{"formula": "K2O4PtRb", "sg": "I-4m2, tetragonal", "xc": "PBEsol", "calculated bandgap [eV]": 0.00}
{"formula": "In2Te3 (indium(III) telluride)", "sg": "C2/m, monoclinic", "xc": "HISS", "calculated bandgap [eV]": 1.57, "experiment": "In2Te3 (α, F-43m): band gap = 1.1 eV (298 K)"}
{"formula": "Mn3Pt", "sg": "Pm-3m, cubic", "case": "(111)-oriented surface, film 6.2 angstroms in thickness", "xc": "HSE06", "calculated bandgap [eV]": 0.00, "experiment": "bulk Mn3Pt (cubic L1_2, Pm-3m): band gap = 0 eV (metallic, no gap)"}
{"formula": "C4NbSiTa2", "sg": "P3m1, trigonal", "case": "(11-20)-oriented surface, film 8.2 angstroms in thickness", "xc": "r²SCAN", "calculated bandgap [eV]": 0.00}
{"formula": "AlNi2Ti2", "sg": "P4/mbm, tetragonal", "xc": "vdW-DF-cx", "calculated bandgap [eV]": 0.00}
{"formula": "double perovskite La2NiO6Pt", "case": "(010)-oriented surface, film 11.3 angstroms in thickness", "xc": "HSE12s", "calculated bandgap [eV]": 1.58}
{"formula": "GaNi2Si", "sg": "P4/mmm, tetragonal", "case": "(110)-oriented surface, film 3.9 angstroms in thickness", "xc": "r²SCAN", "calculated bandgap [eV]": 0.00}
{"formula": "AlAs2Ga", "sg": "P-3m1, trigonal", "case": "(11-20)-oriented surface, film 9.4 angstroms in thickness", "xc": "r²SCAN", "calculated bandgap [eV]": 0.00}
{"formula": "Au2CTi2", "sg": "R-3m, rhombohedral", "case": "(10-11)-oriented surface, film 5.2 angstroms in thickness", "xc": "HISS", "calculated bandgap [eV]": 0.00}
{"formula": "Cd2P4SiSn", "sg": "I-4, tetragonal", "case": "(100)-oriented surface, film 8.6 angstroms in thickness", "xc": "HSE06", "calculated bandgap [eV]": 1.45}
{"formula": "FH3K4", "sg": "I4/mmm, tetragonal", "case": "(100)-oriented surface, film 8.2 angstroms in thickness", "xc": "HSE06", "calculated bandgap [eV]": 3.79}
{"formula": "AgAuMn", "sg": "I4mm, tetragonal", "case": "(100)-oriented surface, film 8.3 angstroms in thickness", "xc": "WC", "calculated bandgap [eV]": 0.00}
{"formula": "Hf2O6Ti", "sg": "P42/mnm, tetragonal", "case": "(001)-oriented surface, film 9.4 angstroms in thickness", "xc": "HSE06", "calculated bandgap [eV]": 4.50}
{"formula": "CdO3Zn2", "sg": "Cmc21, orthorhombic", "xc": "HSE06", "calculated bandgap [eV]": 1.65}
{"formula": "Ti5W", "sg": "Cmmm", "xc": "HISS", "calculated bandgap [eV]": 0.00}
{"formula": "Al2TiV", "sg": "I4/mmm, tetragonal", "case": "(100)-oriented surface, film 9.6 angstroms in thickness", "xc": "r2SCAN+D3(BJ)-ATM", "calculated bandgap [eV]": 0.00}